Simulation summary

PBE run on CoPS₃ (space group C2/m) finished: volume = 21 Å³/atom
r²SCAN0 run on Na2O2 (space group P-62m) finished: volume = 12 Å³/atom; vs experiment: volume = 12.40 Å³/atom (diffraction)
LAK run on MgCu2-type NdPt₂ finished: volume = 20 Å³/atom; vs experiment: volume = 18.98 Å³/atom (diffraction)
PBE+D3 run on PbSiO3 (space group P2/c) finished: volume = 15 Å³/atom; vs experiment: volume = 14.79 Å³/atom (diffraction)
PBE run on monoclinic ThC₂ finished: volume = 16 Å³/atom; vs experiment: volume = 14.69 Å³/atom (diffraction)
revPBE run on KBiSe₂ (space group R3̄m) finished: volume = 33 Å³/atom; vs experiment: volume = 30.22 Å³/atom (298 K, diffraction)
BLYP run on cubic KNbO₃ finished: volume = 13 Å³/atom; vs experiment: KNbO3 (P4mm): volume = 12.98 Å³/atom (diffraction)
optB88-vdW run on Hf₃Ge₂ (space group P4/mbm) finished: volume = 19 Å³/atom
r²SCAN+D3 run on inverse spinel NiFe₂O₄ (space group Imma) (remark: D3 may have made this false) finished: volume = 10 Å³/atom
BEEF-vdW run on zinc-blende InP (space group F-43m) finished: volume = 27 Å³/atom; vs experiment: volume = 25.03 Å³/atom (diffraction)
PET-MAD (a learned potential that was trained on r²SCAN), at its own relaxed structure and not DFT's run on ScCl₃ (space group R3̄) finished: volume = 27 Å³/atom; vs experiment: volume = 26.11 Å³/atom (293 K, diffraction)
revPBE run on Re₃B (space group Cmcm) finished: volume = 13 Å³/atom; vs experiment: volume = 12.21 Å³/atom (diffraction)